Calculated properties

At the vdW-DF2 level, CaFe4Sb12 skutterudite shows a Fe spin magnetic moment ms of 1.09 μ_B.
At the B3LYP level, D03 Fe3Ga [Fm-3m] shows a Fe spin magnetic moment ms of 3.07 μ_B. Measurements on it find an ordered moment of 1.7 μB (for Fe).
According to LAK, diiron phosphide [P-62m] has a Fe spin magnetic moment ms of 3.14 μ_B. When Fe2P (P-62m) is measured, the ordered moment is 1.7 μB (single crystal, for Fe, 77 K, polarized neutron diffraction at liquid-nitrogen temperature).
According to DFT (PBE), cubic Laves phase LuFe2 has a Fe spin magnetic moment ms of 1.83 μ_B. In the lab, it shows an ordered moment of 1.67 μB (for Fe, polarized neutron scattering).
According to revPBE+D3, HoFeO3 [Pnma] (remark: 4f moments left out) has a Fe spin magnetic moment ms of 3.54 μ_B. Experiment gives it an ordered moment of 4.6 μB (for Fe, neutron diffraction).
According to revPBE, strontium hexaferrite (SrFe12O19) has a Fe spin magnetic moment ms of 3.62 μ_B and an O spin magnetic moment ms of 0.41 μ_B.
According to r²SCAN+U, rutile ferrous fluoride has a Fe spin magnetic moment ms of 3.45 μ_B. In experiments on it, the ordered moment is 4 μB (for Fe, 23 K).
At the hybrid DFT (HSE06) level, berthierite (FeSb2S4) shows a Fe spin magnetic moment ms of 3.55 μ_B.
At the DFT (r2SCAN) level, kamiokite (Fe2Mo3O8) shows a Fe spin magnetic moment ms of 3.52 μ_B and a Mo spin magnetic moment ms of 0.08 μ_B. In the lab, it shows an ordered moment of 4.6 μB (for Fe, 4.2 K, neutron powder diffraction).
At the r²SCAN0 level, FeGe(OH)6 [P1] shows a Fe spin magnetic moment ms of 3.55 μ_B.
At the BLYP level, o-Fe7C3 [Pnma] shows a Fe spin magnetic moment ms of 1.90 μ_B.
According to DFT (PBE), magnesium ferrite [Imma] has a Fe spin magnetic moment ms of 3.46 μ_B. Experiment gives MgFe2O4 (spinel, Fd-3m) an ordered moment of 3.89 μB (for Fe, Fe3+ on tetrahedral A site, 14 mol% Mg on A sites, neutron diffraction).
At the rVV10 level, FePS3 [C2/m] shows a Fe spin magnetic moment ms of 3.24 μ_B. Experimentally, it has an ordered moment of 4.52 μB (monoclinic layered, single crystal, for Fe, 2 K, single-crystal neutron diffraction).
According to OFR2, chalcopyrite AgFeSe2 has a Fe spin magnetic moment ms of 3.17 μ_B.
According to RPBE, BaFe12O19 [P63/mmc] has a Fe spin magnetic moment ms of 3.64 μ_B and an O spin magnetic moment ms of 0.41 μ_B. Experiment gives it an ordered moment of 4.27 μB (single crystal, for Fe, 4 K, single-crystal neutron diffraction).
According to HSEsol, siderite (ferrous carbonate) has a Fe spin magnetic moment ms of 3.47 μ_B. Experiment gives it an ordered moment of 5 μB (calcite type, for Fe, neutron diffraction).